First-principles data

CoPtNiSi3 in Pmm2, -3.6% uniaxial strain along [100] / PBEsol / mean atomic volume 13 Å³ per atom
Ca2NiN2 in C2/m, uniaxial [010] strain of -0.5% / r2SCAN+rVV10 / mean atomic volume 15 Å³ per atom [expt.: unstrained Ca2NiN2 (I4/mmm): volume 15.56 Å³/atom (297 K, diffraction)]